Calculated properties

crystal & symmetry & system & functional & result & experimental value \\
\hline
Y3PbC (yttrium lead carbide) & Pm-3m & - & rev-vdW-DF2 & lowest ω_opt(Γ) (< 0 if imaginary) 88.44 cm^-1 & - \\
GaBP2 & P3m1 & external pressure of 3 GPa & GGA-PBEsol & lowest ω_opt(Γ) (< 0 if imaginary) 109.4 cm^-1; average κL at room temperature 58.58 W/m·K; lattice contribution to the thermal conductivity normal to the c axis at room temperature 65.54 W/m·K; c-axis phonon thermal conductivity κph at room temperature 44.64 W/m·K; Tr(κL)/3 at room temperature with zero isotopic mass variance 61.67 W/m·K & - \\
GePbC2 & P-4m2 & - & HSE06@PBE & computed Eg (direct) 1.170 eV & - \\
hexagonal lithium phosphide & P63/mmc & +0.5% biaxial strain parallel to (11-20) & GGA-PBEsol & bulk modulus B0 40 GPa & Li3P (hexagonal Na3As-type, P63/mmc): bulk modulus 30 GPa (powder, 300 K, XRD pressure-volume data) \\
intermetallic PdCuSn2 & P-3m1 & - & MACE-MPA-0 (machine-learned potential) & C44 35.71 GPa; VRH Poisson's ratio 0.375; polycrystalline longitudinal sound velocity 3.629 km s⁻¹; shear sound speed (polycrystalline) 1.622 km s⁻¹; Debye characteristic temperature from elastic data 200.4 K & - \\
zinc-blende indium(III) antimonide & - & - & PET-OMAD-S (machine-learned potential) & mean atomic volume 34.6 Å³ per atom & volume 33.98 Å³/atom (diffraction) \\
shandite-type Ni3Pb2Se2 & - & - & PET-OMAD-S (machine-learned potential) & bulk modulus B0 62 GPa & - \\
bcc vanadium & - & - & PET-OMat-S (machine-learned potential) & mean atomic volume 13.4 Å³ per atom & volume 13.72 Å³/atom (diffraction) \\